Co4Ni2Zn2C (space group P4/mmm)
functional: SevenNet-0 (machine-learned potential)
volume: 11.1 Å³ per atom

Ti2RuNiGe2 (space group No. 31)
functional: PET-OMat-S (machine-learned potential)
volume: 14.8 Å³ per atom

La3SnSb2 (space group No. 71)
functional: PBEsol
volume: 33.6 Å³ per atom

Ca2BiAsO6 (space group No. 36)
functional: r2SCAN
volume: 14.8 Å³ per atom
experiment: volume = 14.75 Å³/atom (diffraction)

CoNiCu6 (space group P3m1)
functional: r2SCAN
volume: 11.3 Å³ per atom

Fe5Rh (space group C2/m)
functional: r2SCAN
volume: 12.3 Å³ per atom

AgBi2Se3Cl (space group P21/m)
functional: PET-MAD-S 1.6 (machine-learned potential)
volume: 26.1 Å³ per atom
experiment: volume = 25.25 Å³/atom (diffraction)

Al2PAs (space group I-42d)
functional: HSE06
volume: 21.6 Å³ per atom

Na5InO4 (space group No. 59)
functional: r2SCAN
volume: 15.2 Å³ per atom

CaAu2In2 (space group No. 139)
functional: r2SCAN
volume: 23.7 Å³ per atom

In2PbGeTe2 (space group No. 8)
functional: r2SCAN+D3(BJ)
volume: 34.5 Å³ per atom

Ag2HgSiOTe2Se (space group Cm)
functional: HSE06
volume: 27.4 Å³ per atom

VWCr2 (space group No. 225)
functional: MACE-MPA-0 (machine-learned potential)
volume: 13.3 Å³ per atom

ordered Hf0.5Ti0.5Zr2Ga2 (space group No. 83)
functional: HSE06
volume: 19.4 Å³ per atom

Au3Ag3In2 (space group No. 156)
functional: PET-OMat-S (machine-learned potential)
volume: 19.9 Å³ per atom

MgCd3Zn2Te3Se3 (space group No. 8)
functional: r2SCAN
volume: 29.4 Å³ per atom